{"compound": "BaSr3O3", "space_group": "Ima2", "method": "PBEsol+D3", "remark": "doubtful: it includes the strain energy of another functional's geometry", "ΔE relative to the R3m configuration [meV atom⁻¹]": 2.293}
{"compound": "BiV2F9", "space_group": "P321", "method": "optB88-vdW", "electronic DOS in a window of about ±0.4 eV centered on the Fermi energy [states/eV per atom]": 0.503, "degree of spin polarisation around E_F [%]": 100, "largest atomic spin magnetic moment [μ_B]": 1.844}
{"compound": "YLi3As2", "space_group": "P-3m1, #164", "method": "MGGAC", "theoretical VBM–CBM gap [eV]": 0.86}
{"compound": "w-AlN", "system": "applied [11-20]–[1-100] shear of +2.25%", "method": "HISS", "effective mass of electrons [m₀]": 0.33}
{"compound": "Al2Sc2YN5", "space_group": "R3m, #160", "method": "HSEsol", "theoretical VBM–CBM gap [eV]": 1.26}
{"compound": "BiZnP", "space_group": "P3m1, #156", "method": "HSE12", "theoretical VBM–CBM gap [eV]": 0.00}
{"compound": "Ti3Sn", "space_group": "Pm-3m", "method": "r2SCAN meta-GGA", "V/N [A^3/atom]": 17.9}
{"compound": "V2NiMnO7", "space_group": "C2, #5", "system": "[001] axis strained by -4.5%, remaining dimensions unchanged", "method": "r2SCAN meta-GGA", "remark": "not the ground state; doubtful", "strain energy per atom [meV atom⁻¹]": 16.20}
{"compound": "RuMo2Ti2", "space_group": "I4/mmm, #139", "method": "TPSS", "electronic DOS in a window of about ±0.2 eV centered on the Fermi energy [states/eV per atom]": 0.495}
{"compound": "RbHg2GaTe4", "space_group": "I222", "system": "on the lattice of RbHg2InTe4", "method": "DFT (PBEsol)", "incompressibility [GPa]": 12}
{"compound": "GaCd2LiTe4", "space_group": "I-42m, #121", "method": "PET-OMAD-S (machine-learned potential)", "incompressibility [GPa]": 34}
{"compound": "Cu4PdAg3Hf4", "space_group": "Cmmm, #65", "method": "SOGGA", "remark": "doubtful: it includes the strain energy of another functional's geometry", "ΔE relative to the I4mm configuration [meV atom⁻¹]": -0.454}
{"compound": "CsNa2SbSe4", "space_group": "I-42m", "system": "+1.6% uniaxial strain along [100]", "method": "HSE06 hybrid DFT", "effective mass of electrons [m₀]": 0.80}
{"compound": "Au2ScO4", "space_group": "I41/a, #88", "method": "r2SCAN meta-GGA", "V/N [A^3/atom]": 11.9}
{"compound": "ZnScAlSeTe3", "space_group": "P1", "method": "MACE-MPA-0 (machine-learned potential)", "softest optical mode frequency at q = 0 (negative if unstable) [cm-1]": 51.24}
{"compound": "AgBGe4N4", "space_group": "P-43m, #215", "method": "DFT (PBEsol)", "softest optical mode frequency at q = 0 (negative if unstable) [cm-1]": -46.07, "direction-averaged optical dielectric constant": 6.296, "direction-averaged n(0)": 2.509, "birefringence (n_e − n_o)": 0.000}
{"compound": "CaLu2O4", "space_group": "Fd-3m", "method": "MS1", "formation energy [eV/atom]": -3.47}
{"compound": "Ga4CaO7", "space_group": "C2/c, #15", "system": "uniaxial strain ∥ [010]: +1.5%", "method": "PET-OMAD-S+D3(BJ) (machine-learned potential)", "V/N [A^3/atom]": 13.4, "measured": "unstrained Ga4CaO7 (C2/c): volume 13.36 Å³/atom (diffraction)"}
{"compound": "Ti2BiNaO6", "space_group": "C2/c, #15", "method": "optPBE-vdW", "formation energy [eV/atom]": -2.63}
{"compound": "C4H20B4Cl2N2O6", "space_group": "P-1", "method": "r2SCAN+D3(BJ)", "V/N [A^3/atom]": 9.3}
{"compound": "SnFI", "space_group": "Pnma, #62", "method": "rVV10", "crystal density [g/cm³]": 5.418, "mean nearest-neighbour distance [angstrom]": 2.637, "lattice constant a [angstrom]": 7.548, "b [angstrom]": 4.240, "length of lattice vector c [angstrom]": 10.14, "mean bond length between the F site and its 3 nearest neighbours [angstrom]": 2.401}
{"compound": "PtMn", "space_group": "P4/mmm", "system": "+2.25% uniaxial strain along [100], other dimensions held", "method": "HISS", "theoretical VBM–CBM gap [eV]": 0.00, "measured": "unstrained PtMn (P4/mmm): band gap 0 eV (metallic, no gap)"}
{"compound": "wolframite-type NbFeO4", "system": "+2% biaxial strain parallel to (001)", "method": "HSE06 hybrid DFT", "net magnetization [Bohr magnetons per atom]": 0.83}
{"compound": "Pd5Pt2Fe3", "space_group": "P4/mmm, #123", "method": "SevenNet-l3i5 (machine-learned potential)", "incompressibility [GPa]": 193}